Computed values

- Fe4SiO7 (P3, No. 143): PBE+U atomic volume 11.0 A^3/atom
- BiInSe3, ultrathin sheet, biaxially strained in plane by -1.6%: CHGNet 0.3.0 (machine-learned potential) energy relative to the unstrained structure 1.149 meV per atom, mean in-plane stress (σxx + σyy)/2 (negative in compression) -0.439 N/m
- ZrSnGeSi3N8 (R3m), +2.4% uniaxial strain along [0001], other dimensions held: LDA electron effective mass 0.17 m_0
- CsSnI2Br perovskite (P4/mmm, No. 123), +1% [100] uniaxial strain: LDA (remark: doubtful: the gap is so narrow that the bands may be crossed or inverted) computed band gap 0.11 eV; vs observed: unstrained CsSnI2Br (phase not stated): optical gap 1.37 eV (Tauc plot)
- Cd2Zn6S6TeSe (Pm, No. 6), +1% equibiaxial strain in (100): PBEsol electron effective mass 0.13 m_0
- ScAlN2 (P4/mmm): HSEsol computed band gap 1.67 eV
- Hf3MoN2 (Amm2, No. 38): PBEsol atomic volume 14.3 A^3/atom
- LiAgS (F-43m, No. 216): PBE+D3(BJ) direction-averaged hole mass mh (harmonic mean) 0.300 m_0, shear modulus (VRH average) 19.14 GPa, Young's modulus E in the Hill approximation 51.99 GPa, elastic constant C11 87.27 GPa, elastic constant C12 47.75 GPa
- HfZr2TaN4 (P3m1), -1% biaxial strain in the (0001) plane: PET-OMAD-S (machine-learned potential) atomic volume 11.1 A^3/atom
- titania (P3_221, No. 154), +1.6% equibiaxial strain in (0001): PBEsol a-axis lattice constant 5.804 Å, cell parameter along the c axis 6.140 Å, ρ 2.221 g/cm³, mean distance to the closest neighbouring atom 1.812 Å, d_min(Ti–first shell) 1.812 Å, distance from Ti to its farthest first-shell neighbor 1.812 Å; vs observed: unstrained TiO2 (phase not stated): density 4 g/cm³
- Y2ScNbO7 (Cm, No. 8), -1.2% equibiaxial strain in (010): PBE atomic volume 15.9 A^3/atom
- rutile-type zirconium oxide, -1.5% equibiaxial strain in (001): HSE06@PBE computed band gap 5.64 eV; vs observed: unstrained ZrO2 (P21/c): band gap 5.5 eV
- lanthanum scandate (C2/m, No. 12), -1.5% equibiaxial strain in (100): MACE-MPA-0 (machine-learned potential) atomic volume 16.3 A^3/atom; vs observed: unstrained LaScO3 (Pnma): volume 13.31 Å³/atom (diffraction)
- SnGe3 (P-3m1), -0.8% biaxial strain in the (0001) plane: PBEsol ε⊥ (normal to the (0001) plane) 0.390 %
- MnFeNi6 (P4/mmm, No. 123), +2.4% equibiaxial strain in (110): PBEsol magnetization M 1.25 Bohr magnetons per atom
- Cs2LiInCl6 (R-3m, No. 166), -1.6% equibiaxial strain in (0001): r2SCAN ε⊥ (normal to the (0001) plane) 0.767 %
- Ti2GeSi3 (C2): PBEsol density of states N(E) averaged over approximately EF ± 0.2 eV 0.365 states/eV per atom
- TaNb3O8 (Cmmm), +2% biaxial strain in the (001) plane: SCAN computed band gap 0.00 eV
- SrAlSiH (P3m1, No. 156), at the lattice parameters of SrAlGeH: HSE06@PBE computed direct band gap 1.677 eV
- ordered W0.75Mo0.25O3 (I4mm, No. 107): PET-OMat-S (machine-learned potential) atomic volume 14.3 A^3/atom
- NaLi2F3 (I4/mmm, No. 139), +2% [001] uniaxial strain: PBE energy relative to the unstrained structure 0.786 meV per atom, σ_uniaxial (tensile > 0) 1.555 GPa
- HAlO2 (Pmmn, No. 59): HSE06@PBE computed direct band gap 6.855 eV
- ScPb2BiO6 (Pmm2, No. 25), at the lattice parameters of ScPb2NbO6: revTPSS computed band gap 0.22 eV
- Mg3P2 (Pn-3m), +0.75% biaxial strain in the (111) plane: HSE06@PBE computed direct band gap 1.855 eV; vs observed: unstrained Mg3P2 (Ia-3): band gap 1.6 eV (approximate value)